Ca2Al(SO4)2ClF2·4H2O (I4/m): calculated and measured properties

Volume. Calculations give 11.09 Å³/atom with r2SCAN. Measurements give 11.24 Å³/atom (diffraction).